Computed values

NaScPb2O6 [R3] by SevenNet-l3i5+D3(BJ) (machine-learned potential) → single-crystal elastic constant C44 48.54 GPa, polycrystalline Poisson's ratio ν (Hill average) 0.301, longitudinal wave speed c_L in a polycrystal 4.860 km/s, polycrystalline shear wave velocity 2.593 km/s, θ_D from elastic constants 362.8 K
Na2AlH5 [P4/mmm] by DFT-PBEsol → bulk modulus 25 GPa
trigonal NiCu2 [P-3m1] by DFT-r2SCAN → ρ 9.304 g/cm³, mean NN distance 2.490 Å, lattice parameter a 2.496 Å, length of lattice vector c 6.148 Å, mean distance d_avg of the 12 nearest atoms from the Cu site 2.504 Å
tetragonal Pt4YCa3 [I4/mmm], +1.5% strain applied along the [001] axis by M11-L → electronic DOS in a window of about ±0.2 eV centered on the Fermi energy 0.348 states/eV per atom
monoclinic Cu2Mo5 [C2/m] by DFT-PBEsol (remark: without LO-TO splitting) → ω_max(Γ) 254 cm^-1
tetragonal PbGe3 [I-42d] by PET-OMat-S (machine-learned potential) → single-crystal elastic constant C44 34.19 GPa, polycrystalline Poisson's ratio ν (Hill average) 0.262, longitudinal wave speed c_L in a polycrystal 3.620 km/s, polycrystalline shear wave velocity 2.055 km/s, θ_D from elastic constants 223.2 K
monoclinic Ag2PF8 [C2/m] by HSE06+D3(BJ) (remark: doubtful: it includes the strain energy of another functional's geometry) → formation energy -1.93 eV/atom
rhombohedral Ni2IrSi4 [R-3m] by DFT-HSE06 → electronic DOS in a window of about ±0.2 eV centered on the Fermi energy 0.231 states/eV per atom, polycrystalline shear modulus in the Voigt-Reuss-Hill approximation 70.14 GPa, isotropic Young's modulus in the Voigt–Reuss–Hill (VRH) scheme 186.3 GPa, single-crystal elastic constant C11 253.0 GPa, single-crystal elastic constant C12 180.3 GPa, single-crystal elastic constant C13 94.33 GPa
SnGeSc4Se8 [R3m] by DFT-HSE06 → strong optical absorption onset E_onset at 10 μm⁻¹ 1.503 eV, optical reflectance for 589 nm light 37.19 %, refractive index at 589 nm 3.849, extinction coefficient κ (λ = 589 nm) 0.998, refractive index at 193 nm 1.389, extinction coefficient κ (λ = 193 nm) 2.219
monoclinic molybdenum oxytetrafluoride [C2/c] by r²SCAN+rVV10 → polycrystalline shear modulus in the Voigt-Reuss-Hill approximation 8.72 GPa, isotropic Young's modulus in the Voigt–Reuss–Hill (VRH) scheme 22.27 GPa, polycrystalline Poisson's ratio ν (Hill average) 0.278
Hf3Zr3GeSi2 [P-62m] by DFT-r2SCAN → single-crystal elastic constant C33 193.2 GPa, single-crystal elastic constant C44 92.90 GPa, polycrystalline Poisson's ratio ν (Hill average) 0.259, longitudinal wave speed c_L in a polycrystal 5.204 km/s, polycrystalline shear wave velocity 2.968 km/s, θ_D from elastic constants 364.4 K
orthorhombic SnZnSeTe [Amm2] by r²SCAN+rVV10 → electronic DOS in a window of about ±0.2 eV centered on the Fermi energy 0.375 states/eV per atom, average Fermi velocity 6.797 10⁵ m/s
CI3F3Si [C2/m] by HSE06+D3 → minimum distance from I to its nearest neighbors 2.408 Å, longest center-to-vertex distance in the I coordination polyhedron 2.412 Å
orthorhombic Mg3BeSeTe3 [Amm2] by WC (remark: doubtful: it includes the strain energy of another functional's geometry) → formation energy -0.79 eV/atom
Ta6AlGa [Amm2] by DFT (LDA) → electronic DOS in a window of about ±0.2 eV centered on the Fermi energy 0.509 states/eV per atom
C16H8F6O6S2 [P-1], at 0.5 GPa by HSE06+D3 (remark: doubtful) → electron band mass 2.86 m₀
InSb [Pmna], +1.5% uniaxial strain along [001] by DFT-r2SCAN → longest center-to-vertex distance in the Sb coordination polyhedron 3.206 Å, mean strain normal to the load axis -0.317 %
TiGeO4 [I-4] by MACE-MPA-0 (machine-learned potential) → polycrystalline shear modulus in the Voigt-Reuss-Hill approximation 11.34 GPa, isotropic Young's modulus in the Voigt–Reuss–Hill (VRH) scheme 27.88 GPa, single-crystal elastic constant C11 40.13 GPa, single-crystal elastic constant C12 -9.08 GPa, single-crystal elastic constant C13 14.29 GPa, single-crystal elastic constant C33 50.36 GPa
SrRuFeO6 [P-31c], -1.5% biaxial strain in the (0001) plane by DFT-HSE06 → atomic volume 12.8 Å³/atom
MgHg3TeSe3 [Cm] by DFT-PBEsol → lattice parameter a 16.18 Å, length of lattice vector b 4.392 Å, length of lattice vector c 7.573 Å, ρ 6.915 g/cm³, mean NN distance 2.650 Å, cell angle beta (conventional cell) 117.9 °
tetragonal Bi2Li2O2SSe [P4mm] by DFT (LDA) → formation energy -1.35 eV/atom
hexagonal zirconium diselenide [P6_3mc] by HSE06+D3(BJ) → bulk modulus 43 GPa
triclinic RuLaBa2O6 [P-1] by DFT-PBEsol → atomic volume 15.4 Å³/atom; vs experimental value: volume = 15.59 Å³/atom (diffraction)
rhombohedral VAg3SSe3 [R3m] by PET-OMat-S+D3(BJ) (machine-learned potential) → bulk modulus 24 GPa